| compound | space group | experiment | functional | volume [Å³/atom] |
|---|---|---|---|---|
| Co1 Mn1 Si4 | C2/m | - | r2SCAN | 12.4 |
| WC-type zirconium monosulfide | - | ZrS (P4/nmm): volume 19.88 Å³/atom (diffraction) | r2SCAN | 17.9 |
| C3 Sc1 Zr2 | Immm | - | r2SCAN | 13.0 |
| O13 Pb4 Sb1 Sn2 V1 | P2₁ | - | r2SCANh | 13.8 |
| Ra2Pb | Fm-3m | - | HSE06 | 55.7 |
| sodium metaborate (NaBO₂) | R3̄m | NaBO2 (R-3c): volume 11.08 Å³/atom (diffraction) | r2SCAN | 13.3 |
| Cs2Rb8Cr11Te16 | Cm | - | r2SCAN | 36.3 |
| Ge1 O1 S1 | I2₁2₁2₁ | - | r2SCANh | 20.0 |
| Hf1 Ni1 Si1 | P6̄2m | - | r2SCAN | 14.5 |
| Br2 Cl3 I2 Nb3 Te1 | Cm | - | r2SCAN+rVV10 | 27.6 |
| S1 Se3 | P3₁21 | - | r2SCAN | 28.9 |
| Sr2ScSbO6 | P21/c | - | r2SCAN | 13.0 |
| As1 Li2 Rh3 | R3̄m | - | r2SCAN | 15.2 |
| Ni2Co3O9 | P-1 | - | r2SCAN | 8.7 |
| Hg1 Mg1 S1 Se1 | R3m | - | r2SCAN+rVV10 | 25.7 |
| molybdenum(IV) oxide (MoO₂) | Pnma | MoO2 (P21/c): volume 10.96 Å³/atom (diffraction) | r2SCAN | 10.8 |
| Mg2HfTi2C2O3 | R-3m | - | r2SCAN | 10.3 |
| SnS2 | Fd-3m | - | r2SCAN | 23.7 |
| Si13As9 | P2/m | - | r2SCAN | 26.0 |
| LiLaSn3Te5 | R3m | - | r2SCAN | 32.9 |
| B1 H1 N1 | P2₁/c | - | r2SCAN+rVV10 | 8.8 |
| Ge1 Sb2 Te1 | R3m | - | r2SCAN+rVV10 | 29.8 |
| B5 C1 N4 | R3m | - | r2SCAN | 6.0 |
| Ga1 La2 Li2 Pr4 | I4/mmm | - | PBEsol | 29.0 |